Simulation summary

compound  symmetry  case  method  remark  result  lab value
hexagonal Nb2AuC  P63/mmc  -  HSE06  -  lowest ω_opt(Γ) (< 0 if imaginary) 56.85 cm-1  -
L12 Ag3Mg  -  -  HSE06  -  heat of formation -0.14 eV/atom  -
hexagonal TiWCAs  P63mc  -  PBEsol  -  lowest ω_opt(Γ) (< 0 if imaginary) 85.25 cm-1; phonon contribution to the basal-plane electrical resistivity at 300 K 30.22 μΩ-cm; phonon-limited resistivity along the c axis at 300 K 24.25 μΩ-cm; electron-phonon coupling strength λ 0.593; average distance an electron travels between collisions at 300 K 4.482 nm  -
monoclinic NaLa2TaO6  P21/c  uniaxial strain ε = +3% along [100]  PET-MAD-S 1.6 (machine-learned potential)  -  energy difference ΔE with respect to the unstrained lattice 5.597 meV per atom; uniaxial stress (tension positive) 4.393 GPa  -
rhombohedral MgCd2CuO4  R3m  -  PBEsol  -  N(E) within ~0.2 eV of EF 0.423 states/eV per atom; spin polarization around the Fermi energy -50.94 %; largest single-site spin moment (m_max) 0.382 μ_B  -
tetragonal LuSb2O4Cl  P4/mmm  +0.8% isotropic strain within the (100) plane  PBEsol  without LO-TO splitting  ω_max(Γ) 555 cm-1  -
monoclinic YInGe2O7  C2  +2% isotropic strain within the (001) plane  r2SCAN  -  energy difference ΔE with respect to the unstrained lattice 6.045 meV per atom; average in-plane stress (tensile positive) 3.572 GPa  -
tetragonal HfNi  P4/nmm  -  PBEsol  -  average volume per atom 15.6 A^3/atom  -
Hg2Zn4S3Se3  P3m1  +2% uniaxial strain along [0001], other dimensions held  HSE06  -  calculated energy gap 1.40 eV  -
cubic rhenium trioxide  -  uniaxial [111] strain of +1.5%, laterally clamped  r2SCAN+D3(BJ)-ATM  -  ρ0λ within the basal plane 13.24 10⁻¹⁶ Ω m²; ρ × λ parallel to the c axis 12.88 10⁻¹⁶ Ω m²; energy difference ΔE with respect to the unstrained lattice 3.356 meV per atom; uniaxial stress (tension positive) 5.377 GPa  -
Sn5GeSi4C2  Cm  +2% biaxial strain in the (001) plane, other dimensions held  HSE06  -  calculated energy gap 0.00 eV  -
tetragonal Zr2MoRh  P4/mmm  -  PBEsol  -  lowest ω_opt(Γ) (< 0 if imaginary) 103.4 cm-1; phonon contribution to the basal-plane electrical resistivity at 300 K 26.17 μΩ-cm; phonon-limited resistivity along the c axis at 300 K 30.30 μΩ-cm; electron-phonon coupling strength λ 0.538; average distance an electron travels between collisions at 300 K 4.701 nm  -
tetragonal Hf4SnPbAs6  I-42m  -  SevenNet-l3i5 (machine-learned potential)  -  average volume per atom 20.3 A^3/atom  -
Ga3AlP3Sb  R3m  -  N12  doubtful: it includes the strain energy of another functional's geometry  heat of formation -0.27 eV/atom  -
cubic Zr2MoPt  Fm-3m  -  r2SCAN  -  average volume per atom 18.3 A^3/atom  -
Ti4Nb4Se3S  I4mm  -  vdW-DF-cx  doubtful: it includes the strain energy of another functional's geometry  mixing energy relative to TiNbSe and TiNbS in the P4/nmm structure 4.052 meV per atom  -
tetragonal NaLaVO4  P4/nmm  -  PBEsol  not the ground state  N(E) within ~0.4 eV of EF 0.473 states/eV per atom; spin polarization around the Fermi energy 64.04 %; G_Hill 49.17 GPa; E_Hill 130.1 GPa; second-order elastic constant C11 197.6 GPa; second-order elastic constant C12 90.19 GPa  -
antifluorite lithia  -  -4.5% biaxial strain in (110), no Poisson relaxation  LDA  -  calculated energy gap 5.02 eV  unstrained Li2O (Fm-3m): band gap 8.0 eV
tetragonal CaTiAu2Ge  I-4m2  -  optB88-vdW  -  N(E) within ~0.2 eV of EF 0.618 states/eV per atom  -
monoclinic tricalcium tungstate (Ca3WO6)  C2/m  uniaxial strain ε = -1.5% along [100]  PET-MAD-S 1.6+D3(BJ) (machine-learned potential)  -  average volume per atom 12.8 A^3/atom  unstrained Ca3WO6 (P21/c): volume 12.91 Å³/atom (diffraction)
monoclinic Hg3Zn3Se4Te2  Cm  at 0.5 GPa  r2SCAN  -  average volume per atom 27.7 A^3/atom  -
orthorhombic HfPt5  Cmmm  -  HSE06  -  average volume per atom 15.8 A^3/atom  -
KCaBN2  I-4m2  -  r2SCAN  -  average volume per atom 20.7 A^3/atom  -
rhombohedral Cu2Ni3Sn2  R-3m  -  r2SCAN  -  average volume per atom 13.8 A^3/atom  -
high-pressure clinoenstatite (MgSiO3)  C2/c  -2.25% biaxial strain in the (001) plane  PBEsol  -  average volume per atom 9.8 A^3/atom  unstrained MgSiO3 (Pbca): volume 10.41 Å³/atom (diffraction)
rhombohedral ordered CaS0.5Te0.5  R3m  -  PBEsol  -  lowest ω_opt(Γ) (< 0 if imaginary) 31.72 cm-1  -
LaCoAl4Ge2  R-3m  -  PBEsol  -  N(E) within ~0.2 eV of EF 0.382 states/eV per atom; G_Hill 49.39 GPa; E_Hill 125.3 GPa; second-order elastic constant C11 156.0 GPa; second-order elastic constant C12 59.11 GPa; second-order elastic constant C13 56.21 GPa  -
orthorhombic ordered K0.5Na0.5Mg0.25Zn0.75P  Fmm2  uniaxial strain ε = +3% along [100]  PBEsol  without LO-TO splitting  ω_max(Γ) 336 cm-1  -
orthorhombic Ga4NAs3  Amm2  -  SevenNet-0 (machine-learned potential)  -  lowest ω_opt(Γ) (< 0 if imaginary) 23.46 cm-1  -
TlLiMg3O4  Cm  -  SevenNet-0+D3(BJ) (machine-learned potential)  -  average volume per atom 12.8 A^3/atom  -
CoCuAl  I4mm  -3.6% uniaxial strain along [110]  HISS  -  N(E) within ~0.2 eV of EF 0.270 states/eV per atom; mean Fermi velocity ⟨vF⟩ 7.623 10⁵ m/s  -
orthorhombic ordered AlAs0.6Sb0.4  Imm2  +2% isotropic strain within the (001) plane  TM  -  energy difference ΔE with respect to the unstrained lattice 5.680 meV per atom; average in-plane stress (tensile positive) 1.786 GPa  -